Computed values

Fe$_2$Co$_3$Mn$_3$ (R$\bar{3}$m, #166) was studied in PW91, where its net magnetic moment equals 1.95 μB per atom.

Within PBE+U, LiCuCoF$_6$ (Cmm2, #35) is found to have a net magnetic moment of 0.11 μB per atom.

CoFe (R-3m) was studied in GGA-PBEsol, where its net magnetic moment equals 2.01 μB per atom. In the lab, Fe0.5Co0.5 (Pm-3m) shows a saturation moment per atom of 2.42 μB (magnetization).

MnTe (P6$_3$/mmc, #194) (+3.6% biaxial strain in the (0001) plane, other dimensions held) was studied in TPSS, where its net magnetic moment equals 0.00 μB per atom.

Fe$_6$GeSi (P4/mmm, #123) was studied in PW91, where its net magnetic moment equals 1.57 μB per atom.

Cr$_4$MoCAs$_4$ (P3m1, #156) (on the lattice of W4MoCAs4) was studied in GGA-PBEsol, where its net magnetic moment equals 0.24 μB per atom.

Within LAK, TaNb2WCo8 (R3m) (spins ferromagnetic) is found to have a net magnetic moment of 1.32 μB per atom.

Ag3MnFe2O6 (P-3m1) was studied in PBE+U, where its net magnetic moment equals 0.00 μB per atom.

CaCu5-type LaCo$_5$ (at 12 GPa) was studied in LDA, where its net magnetic moment equals 1.12 μB per atom. Experiment gives LaCo5 (P6/mmm) at ambient pressure a saturation moment per atom of 1.41 μB (4.2 K, magnetization).

Within GGA-PBE, PtFe$_3$ (R$\bar{3}$m, #166) is found to have a net magnetic moment of 2.11 μB per atom. Experiment gives PtFe3 (Cu3Au (L1_2) type, ordered, Pm-3m) a saturation moment per atom of 2.2 μB (extrapolated to 0 K, magnetization).

Co$_7$GeSi (P3m1, #156) was studied in GGA-PBE, where its net magnetic moment equals 0.98 μB per atom.

Within LDA (VWN), AuNi$_2$Sn (Fm$\bar{3}$m, #225) (on the lattice of PdNi2Sn) is found to have a net magnetic moment of 0.00 μB per atom.

Within GGA-PBE, FeCoNi (P3m1, #156) is found to have a net magnetic moment of 1.60 μB per atom. In experiments on Fe0.3333Co0.3333Ni0.3333 (alloy, Fm-3m), the saturation moment per atom is 1.7 μB (5 K, SQUID magnetometry).

TiNbO4 (P21) was studied in GGA-PBE, where its net magnetic moment equals 0.13 μB per atom.

Mn3Co3AsP2 (P-62m) (+2.25% shear strain between [1-100] and [11-20]) was studied in PW91, where its net magnetic moment equals 1.01 μB per atom.

Within GGA-PBE, CoGa2O4 (Fd-3m) (-1% uniaxial strain along [110]) is found to have a net magnetic moment of 0.00 μB per atom.